{"compound": "MgCdZn2O4", "space_group": "Cm, #8", "system": "uniaxial [010] strain of -3%", "method": "PBEsol", "cell volume per atom [A^3/atom]": 12.8}
{"compound": "InLiO", "space_group": "P4/mmm, #123", "method": "PBEsol", "formation enthalpy [eV atom⁻¹]": -1.15}
{"compound": "ordered Mg0.5Cd0.5Te", "space_group": "P3m1, #156", "system": "at 8 gigapascals", "method": "GW (G0W0@PBE)", "calculated energy band gap [eV]": 2.82}
{"compound": "MnIn2O4", "space_group": "Fd-3m", "method": "PBE+U", "a [Å]": 9.172, "experimental value": "a = 9.007 Å (powder)"}
{"compound": "Ru2Rh", "space_group": "C2/c, #15", "system": "uniaxial [001] strain of +2.4%", "method": "PET-OMat-S (machine-learned potential)", "energy difference ΔE with respect to the unstrained lattice [meV per atom]": 8.224, "uniaxial normal stress (compression negative) [GPa]": 8.059}
{"compound": "Ir3Pt", "space_group": "Imm2, #44", "method": "PBE", "remark": "doubtful: it includes the strain energy of another functional's geometry", "formation enthalpy [eV atom⁻¹]": 0.17}
{"compound": "Ca2Hg3Ge", "space_group": "R-3m", "system": "+1% uniaxial strain along [11-20]", "method": "PBE", "DOS near EF (about ±0.2 eV) [states/eV per atom]": 0.478, "energy difference ΔE with respect to the unstrained lattice [meV per atom]": 0.332, "uniaxial normal stress (compression negative) [GPa]": 0.346}
{"compound": "NbMoCN", "space_group": "Pmm2, #25", "method": "PBE", "cell volume per atom [A^3/atom]": 10.5}
{"compound": "BiAlO3", "space_group": "R3m", "system": "+1% biaxial strain in the (0001) plane", "method": "PBEsol", "calculated minimum direct energy gap [eV]": 2.894}
{"compound": "RbLiSO", "space_group": "P3m1, #156", "method": "LAK", "cell volume per atom [A^3/atom]": 22.8}
{"compound": "Ca3Pb", "space_group": "Pm-3m", "system": "+1.6% uniaxial strain along [001]", "method": "LDA", "mean carrier speed at the Fermi energy [10⁵ m/s]": 2.547}
{"compound": "GaBAsSb", "space_group": "R3m, #160", "method": "PET-OMAD-S (machine-learned potential)", "formation enthalpy [eV atom⁻¹]": 0.23}